Calculated properties

According to DD-r2SCANH with spin-orbit coupling, tetragonal SrLa2Ga2O7 (I4/mmm) has a lowest direct band-to-band transition energy minus band gap in DD-r2SCANH of 0.25 eV.
According to r2SCAN+U, trigonal Co3V2O7(OH)2 (P-3m1) has a theoretical smallest direct gap of 2.52 eV.
According to r2SCAN+U, elpasolite Cs2NaCeF6 has a D_calc of 4.62 g/cm^3.
At the r2SCAN level, tetragonal SrFeCuAs2 (I-4m2) shows an elastic shear modulus of 30 GPa and an E-modulus of 77 GPa.
Measurements on KMgH3 (Pm-3m) find a volume of 13.04 Å³/atom (diffraction). At the HSE06 level, rhombohedral KMgH3 (R-3) shows an atomic volume of 14.8 Å^3/atom.
At the r2SCAN+rVV10 level, tetragonal NiPdTe (P4/nmm) shows a D_calc of 9.73 g/cm^3, an energy relative to competing phases of 84 meV per atom, an E_coh per atom of 4.13 eV/atom and a total density of states (TDOS) at EF of 0.71 per eV per atom.
According to PBE, tetragonal NaOH (I4/m) has an elastic shear modulus of 13.4 GPa and an E-modulus of 32 GPa.
At the r2SCAN+rVV10 level, Cu2GaSe2Br (I-4m2) shows a bulk modulus B0 of 64 GPa.
According to HSE06, rhombohedral Rb2NdScSe4 (R3m) (remark: 4f levels left out) has a theoretical band gap Eg of 2.34 eV.
At the r2SCAN level, monoclinic Rb2MgW2O8 (C2/m) shows a D_calc of 4.78 g/cm^3 and an E_coh per atom of 5.68 eV/atom.
According to r2SCAN+rVV10, monoclinic KCo2O4 (P21/m) has a bulk modulus B0 of 104 GPa.
According to r2SCAN+U+rVV10, orthorhombic Rb2MnTiCl6 (Pmma) has a net magnetic moment μ of 0.00 μB/atom.
At the r2SCAN+rVV10 level, tetragonal KB(OH)4 (I4cm) shows a net magnetic moment μ of 0.00 μB/atom.
At the PBEsol level, LiMgPdCu (P4/nmm) shows a theoretical band gap Eg of 0.00 eV.
At the r2SCAN+rVV10 level, monoclinic La(CN2)Cl (P21/m) shows a D_calc of 4.50 g/cm^3 and an E_coh per atom of 6.10 eV/atom.
According to HSE06, monoclinic MgMnWBr7 (P2/c) has a HSE06 band gap of 2.80 eV.
At the r2SCAN level, hexagonal Li2MnN (P6/mmm) shows a D_calc of 3.06 g/cm^3, an energy relative to competing phases of -3 meV per atom, an E_coh per atom of 3.30 eV/atom and a total density of states (TDOS) at EF of 0.14 per eV per atom.
According to r2SCAN, filled ice Ic (H2·H2O) (P41212) has a net magnetic moment μ of 0.00 μB/atom.
At the r2SCAN level, trigonal Ga3O2 (P-3m1) shows an atomic volume of 13.2 Å^3/atom.
At the r2SCAN level, Ca2RuOs2B5 (C2) shows a D_calc of 7.33 g/cm^3, an energy relative to competing phases of -10 meV per atom, an E_coh per atom of 6.22 eV/atom and a total density of states (TDOS) at EF of 0.31 per eV per atom.
According to PBE, monoclinic AgLaPdO4 (C2/c) has a formation energy from the elements of -1.47 eV/atom.
According to r2SCAN, cubic ZnAl2Se4 (Fd-3m) has a net magnetic moment μ of 0.00 μB/atom.
According to r2SCAN, orthorhombic WRuB (Cmcm) (spin polarisation off) has a bulk modulus B0 of 310 GPa.
At the HSE06 level, cubic Tl2AgGaF6 (Fm-3m) shows a theoretical smallest direct gap of 4.57 eV.
According to r2SCAN+rVV10, tetragonal Cr2OsO6 (P42/mnm) has an atomic volume of 9.9 Å^3/atom.
At the r2SCAN+rVV10 level, Na2CdGeSe4 (Pc) shows a net magnetic moment μ of 0.00 μB/atom.
When ZrS2 (P-3m1) is measured, the cohesive energy is 5.98 eV per atom (heats of formation). When ZrS2 (hexagonal, P-3m1) is measured, the density is 3.82 g/cm³ (theoretical density). At the r2SCAN level, ZrS2 (Pnma) shows a D_calc of 4.73 g/cm^3 and an E_coh per atom of 5.50 eV/atom.
At the r2SCAN level, UNi2Si2 (P4/nmm) shows a formation energy from the elements of -0.70 eV/atom.
According to r2SCAN, Sr2Ru3RhSi4 (P-4m2) has a D_calc of 6.32 g/cm^3, an energy relative to competing phases of -6 meV per atom, an E_coh per atom of 5.46 eV/atom and a total density of states (TDOS) at EF of 0.54 per eV per atom.
According to r2SCAN+U, VSiO3(PO4) (P1) has an atomic volume of 11.1 Å^3/atom.
At the r2SCAN level, BaSnS2 (P21/c) shows a formation energy from the elements of -1.51 eV/atom.
According to r2SCAN, trigonal Nb5Au7 (P3m1) has a bulk modulus B0 of 191 GPa.